Calculated properties

Crystal  Symmetry  Case  Method  Remark  Result  experiment
Sb2STe2  P-1  neutral S-on-Sb antisite (next to 2 S and 4 Te), 30-atom cell  r2SCAN+D3(BJ)  -  mean radial shift ⟨Δr⟩ of the defect's first neighbours (negative if inward) 0.024 angstrom; maximum host-atom displacement Δr_max 0.414 angstrom  -
HgZn₂SSe₂ (010) surface  Imm2, No. 44  8.1 Å thick layer  HSE06  -  ionisation energy 5.92 eV  -
In₄GaAs₂Sb₃ (100) surface  I-4m2, No. 119  8.9 Å thick layer  PBEsol  -  EA 4.11 eV  -
Y₅AgS₄  C2/m, No. 12  -  PBEsol  -  volume 21.2 Å3/atom  -
Zr4Au3In  P4/mmm  neutral Au interstitial, 32-atom cell  HSE06  -  near-Fermi-level density of states (DOS, window half-width ≈ 0.4 eV) 0.703 states/eV per atom  -
tetragonal SrTiO3  I4/mcm  Ru substituting for Sr, 1 in 8  PBEsol  -  computed largest E_g near the Fermi energy 0.997 eV; computed E_gap (HOMO-LUMO) 0.246 eV  SrTiO3 (perovskite, I4/mcm): band gap = 3.25 eV (single crystal, 8 K, time-gated photoluminescence)
HgS  P4₂/mnm, No. 136  -  r2SCAN  -  volume 27.5 Å3/atom  HgS (F-43m): volume = 25.05 Å³/atom (diffraction)
Y₃AlN₄  Pm-3m, No. 221  -  LC-ωPBE  -  computed band-gap energy 5.54 eV  -
LaPdAs (11-20) surface  P6₃/mmc, No. 194  6.5 Å thick layer  HSE06  -  computed direct band gap 0.353 eV  -
Y₆As₂SbBi₃  P-1, No. 2  neutral Y vacancy (VY) (next to 3 As and 3 Bi), supercell of 36 atoms  r2SCAN  -  mean radial shift ⟨Δr⟩ of the defect's first neighbours (negative if inward) 0.007 angstrom; maximum host-atom displacement Δr_max 0.154 angstrom  -
CrB-type ScSi (100) surface  -  4.0 Å thick layer  HSE06  -  work function Φ 4.14 eV  -
Cs₂TeCl₄Br₂ (100) surface  I4/mmm, No. 139  11.3 Å thick layer  r2SCAN  -  EA 3.86 eV  -
CaMgLa₂  P4mm, No. 99  neutral O at an interstitial site (Oᵢ), 32 atoms per supercell, pure elements as reference  MS0  doubtful: it includes the strain energy of another functional's geometry  formation enthalpy -5.58 eV  -
Nb₆Mo₅Cu (001) surface  Immm, No. 71  13.5 Å thick layer  HSE06  -  computed band-gap energy 0.00 eV  -
MoSi2-type Au₂Al  -  Mo incorporated on the Al sublattice (MoAl), 1 in every 9 substituted  HSE12s  -  near-Fermi-level density of states (DOS, window half-width ≈ 0.4 eV) 0.228 states/eV per atom; spin polarisation of the electronic states near the Fermi level 8.27 %; largest local magnetic moment (spin contribution) 1.936 Bohr magnetons  -
Sr₂Mg₄InGe₃  P-4m2, No. 115  neutral Mg-on-Ge antisite (MgGe) (4-fold site), 30 atoms per supercell, pure elements as reference  r2SCAN  -  formation enthalpy 0.56 eV  -
In₃GaAl₄As₈  Pm, No. 6  neutral As vacancy (VAs) (site 8 of 8), 32 atoms per supercell, pure elements as reference  r2SCAN  -  formation enthalpy 3.32 eV  -
In7As5Sb2  C2/m  Sn substituting for Sb, 1 in 4  MACE-MPA-0 (machine-learned potential)  -  substitution energy 0.11 eV  -
CoIn₅ (100) surface  I4/mcm, No. 140  3.5 Å thick layer  r2SCAN  doubtful: it includes the strain energy of another functional's geometry  γ_surf 0.61 J m-2  -
Sr3Mg2Al4  C2/m  (010) surface, 7.2 Å film  vdW-DF3-opt1  doubtful: it includes the strain energy of another functional's geometry  γ_surf 0.85 J m-2  -
Au₄SiGeO₆  P1, No. 1  -  GW (G0W0@PBEsol)  -  computed band-gap energy 1.96 eV  -
ZrTa₂NbN₄ (110) surface  P4mm, No. 99  8.8 Å thick layer  PBEsol  -  near-Fermi-level density of states (DOS, window half-width ≈ 0.2 eV) 0.409 states/eV per atom  -
NiAu4Ag  P4/mmm  -  PBEsol  -  near-Fermi-level density of states (DOS, window half-width ≈ 0.2 eV) 0.474 states/eV per atom; G_VRH 35.29 GPa; modulus of elasticity (Hill average) 98.97 GPa; elastic stiffness c11 209.2 GPa; elastic stiffness c12 136.2 GPa; elastic stiffness c13 160.9 GPa  -
SrNiSi  P4/nmm, No. 129  neutral Ni vacancy (VNi), supercell of 24 atoms  PBEsol  -  near-Fermi-level density of states (DOS, window half-width ≈ 0.4 eV) 0.621 states/eV per atom  -